[PET-OMAD-S (machine-learned potential)] Mg₂PbSe₂Te (space group Immm) (remark: without LO-TO splitting): highest optical phonon frequency at Γ = 242 cm⁻¹
[DFT-r2SCAN] In₂Au (space group Pnma), (001) plane strained biaxially by -2%: average DOS within approximately ±0.4 eV of the Fermi level = 0.356 states/eV per atom, mean in-plane stress (negative in compression) = -1.028 GPa
[DFT-r2SCAN] ordered MnSi₀.₅Ge₀.₅ (space group P2₁), (001) plane strained biaxially by -0.8% (remark: doubtful): cell volume per atom = 12.5 Å^3/atom
[DFT-HSE06] VSrO₂H (space group P4/mmm): calculated energy band gap = 2.23 eV
[DFT-HSE06] Hf2TiIrO8 (space group C2/m): net magnetic moment μ = 0.08 Bohr magnetons per atom
[GLLB-SC] SeS (space group P1) (remark: doubtful): electron effective mass m* = 1.20 m_0
[r²SCAN+SOC] CdRuBa₂N (space group P4/mmm): cell volume per atom = 26.1 Å^3/atom
[DFT-r2SCAN] Pt₄Sr₃BaTe₄ (space group C2/m), uniaxially strained by +1% along [010], zero transverse strain: total energy per atom referenced to zero strain = 1.102 meV/atom, uniaxial stress (tension positive) = 1.307 GPa
[rVV10] C₈H₁₄O₄ (space group P1), P = 1 GPa: cell volume per atom = 7.6 Å^3/atom; vs observed: C8H14O4 (P1) at ambient pressure: volume = 8.53 Å³/atom (296 K, diffraction)
[DFT-HSE06] ZnLuGe (space group P6₃/mmc), at the lattice parameters of LaZnGe: calculated energy band gap = 0.00 eV
[MACE-MPA-0 (machine-learned potential)] Ni4GeSi3 (space group P4mm): single-crystal elastic constant C44 = 86.61 GPa, Poisson's ratio (Hill) = 0.329, vL (polycrystal) = 6.231 km/s, polycrystalline transverse sound velocity = 3.144 km/s, θD from the mean sound velocity = 459.2 K
[BLYP+D3] CClN (space group I4mm) (remark: doubtful: it relaxed to a cell whose proportions differ from the given one's by over 8%): electron effective mass m* = 1.29 m_0
[SCAN] KCsNH₅ (space group Cm): cell volume per atom = 17.8 Å^3/atom
[DFT-PBEsol] Mg2LuSbO6 (space group R3): static k value = 11.7
[DFT-HSE06] ordered Sn₀.₂Si₀.₈ (space group I-4m2), (001) plane strained biaxially by +1%: calculated direct band gap = 0.806 eV
[DFT-HSE06] Ga₄Sc₅ (space group C2/m) (remark: without LO-TO splitting): highest optical phonon frequency at Γ = 273 cm⁻¹